Computed values

According to vdW-DF, a neutral Se-on-S antisite (site 1 of 6) in Mo3TaS6Se2 (P3m1) (36-atom cell, from the pure elements) (remark: doubtful: it includes the strain energy of another functional's geometry) has an E_f of 0.88 eV. According to GGA-PBEsol, the (010) surface of RbK5Cl6 (No. 12) (13.4 Å film) has a VBM depth below vacuum of 5.85 eV. At the r²SCAN level, a neutral Ge vacancy defect in GeSn3 (No. 10) (32-atom cell) shows a N(E) within ~0.4 eV of EF of 0.199 states/eV per atom. According to LDA, the (001) surface of face-centered cubic In (9.2 Å film) has a surface energy per unit area of 0.49 J m⁻². Experimentally, In (I4/mmm) has a mean surface energy of 0.63 J/m² (generally measured just below melting point). At the r²SCAN level, a P substitutional on Se in NaSbSe2 (No. 166) (1 in 32) shows a computed E_gap (HOMO-LUMO) of 0.000 eV. According to GGA-PBE, the (111) surface of bcc Ta (16.3 Å film) has a surface energy per unit area of 2.74 J m⁻². As measured, Ta (bcc, Im-3m) has a mean surface energy of 2.8 J/m². At the GGA-PBE level, In4AlP3As2 (No. 160) shows a hole eff. mass (directional harmonic avg.) of 0.143 mₑ. At the r²SCAN+rVV10 level, the (111) surface of Cr (No. 229) (4.1 Å film) shows a computed band-gap energy of 0.00 eV. Experiment gives bulk Cr (Im-3m) a band gap of 0 eV (a metal, no gap). According to GGA-PBEsol, a Si substitutional on Ga in a sheet of InGaSe2 (1 in 9) has a cell length a of 3.883 Å, a height difference Δz between the highest and lowest atoms of 5.127 Å, a mean dopant-site bond length (CN = 4) of 2.435 Å and a relative change in area per atom of 0.941 %. At the B3LYP level, a neutral Al vacancy in LiAlS2 (P3m1) (36-atom cell) (remark: doubtful: differences from other cells or methods may come from unequal k-meshes, smearings or other settings) shows a total magnetization of the cell of 3 Bohr magnetons and a largest on-site spin moment of 0.683 Bohr magnetons. At the GGA-PBEsol level, the (100) surface of HgZn2SeTe2 (No. 44) (6.4 Å film) shows a mean nearest-neighbour (NN) spacing of 2.548 Å, a separation of the film's two opposite outermost atomic planes of 4.974 Å and a minimum distance between any two atoms of 2.401 Å. According to PBE+D3(BJ), a Sb substitutional on Se (next to 3 Hf) in HfZrS2Se2 (No. 156) (1 in 8) has a cell length a of 3.653 Å, a cell parameter along the c axis of 11.96 Å, a mean dopant-site bond length (CN = 3) of 2.946 Å and a relative change in mean atomic volume of 0.192 %. According to GGA-PBEsol, the (010) surface of GaAlAs2 (No. 8) (8.0 Å film) has a surface energy per unit area of 0.66 J m⁻². At the PBE0@PBE level, the (100) surface of BaHfTe3 (Pnma) (8.0 Å film) shows a computed band-gap energy of 2.36 eV. At the TPSS level, the (001) surface of karrooite (MgTi2O5) (Cmcm) (10.1 Å film) shows a CBM depth below vacuum of 3.80 eV. According to PBEsol+U, a Mn substitutional on Zn (site 3 of 3) in Mg2Zn3O5 (No. 8) (1 in 9) has a total magnetization of the cell of 5 Bohr magnetons and a largest on-site spin moment of 4.589 Bohr magnetons. At the rev-vdW-DF2 level, SnSi2C3 (Imm2) shows a cell length a of 2.810 Å, a cell length b of 3.135 Å, a cell parameter along the c axis of 19.45 Å, a ρ of 4.088 g/cc, a mean nearest-neighbour (NN) spacing of 1.836 Å and an average spacing between adjacent layers of 9.724 Å. According to GGA-PBEsol, the (001) surface of Ruddlesden-Popper Ba2SnO4 (I4/mmm) (6.6 Å film) has a mean nearest-neighbour (NN) spacing of 2.285 Å, a separation of the film's two opposite outermost atomic planes of 4.106 Å and a minimum distance between any two atoms of 2.053 Å. According to LDA, the (11-20) surface of Al2NP (P3m1) (7.0 Å film) has a surface energy per unit area of 0.57 J m⁻². According to GGA-PBEsol, a neutral Ti vacancy defect in Ti2InC MAX phase (32-atom cell) has an average outward displacement of the defect's nearest neighbors of 0.090 Å and a maximum host-atom displacement of 0.090 Å. At the GGA-PBE level, LiFeAs (No. 129) (remark: doubtful) shows a cell length a of 3.780 Å and a cell parameter along the c axis of 6.118 Å. In the lab, LiFeAs (P4/nmm) shows a = 3.768, c = 6.315 Å (100 K, diffraction). According to PBE+D3(BJ), Mg2SnBr6 (No. 12) has a hole eff. mass (directional harmonic avg.) of 0.947 mₑ. According to PBEsol+D3, a two-dimensional (2D) nanosheet of In2SeS (No. 164) (2 layers) has a VBM depth below vacuum of 5.75 eV. According to LDA, the (010) surface of TiTaAl4 (No. 38) (5.8 Å film) has a mean nearest-neighbour (NN) spacing of 2.715 Å, a separation of the film's two opposite outermost atomic planes of 4.102 Å and a minimum distance between any two atoms of 2.651 Å. At the revTPSS level, a neutral N vacancy defect (site 3 of 3) in Hf2Zr3N5 (No. 12) (30-atom cell, from the pure elements) (remark: doubtful: it includes the strain energy of another functional's geometry) shows an E_f of 3.36 eV. According to LDA, Ag3SbO4 (No. 218) has a computed band-gap energy of 0.00 eV. According to PET-MAD-S 1.6 (machine-learned potential), AuCuAl2 (No. 11) has a compression modulus of 101 GPa. At the MACE-MPA-0 (machine-learned potential) level, Al2TaNbO8 (No. 8) shows a S-wave velocity of the polycrystalline material of 3.777 km s⁻¹ and a θD^el of 545.5 K. According to GGA-PBEsol, Y4In4AlGaN10 (No. 10) has a hole eff. mass (directional harmonic avg.) of 0.661 mₑ and an excess enthalpy over a mechanical mixture of R-3m Y2In2AlN5 and R-3m Y2In2GaN5 of -0.133 meV atom⁻¹. According to GGA-PBE, a substitutional Ni impurity in fcc Co (12.5% Ni) has a N(E) within ~0.4 eV of EF of 1.098 states/eV per atom, a spin polarization near the Fermi level of -63.24 %, a total magnetization of the cell of 12.04 Bohr magnetons and a largest on-site spin moment of 1.693 Bohr magnetons. According to GGA-PBEsol, Rb2Hg7 (No. 164) has a N(E) within ~0.4 eV of EF of 0.360 states/eV per atom. At the MACE-MPA-0 (machine-learned potential) level, a neutral Sb-on-Cu antisite defect (site 1 of 2) in permingeatite (Cu3SbSe4) (32-atom cell, from the pure elements) shows an E_f of 1.03 eV.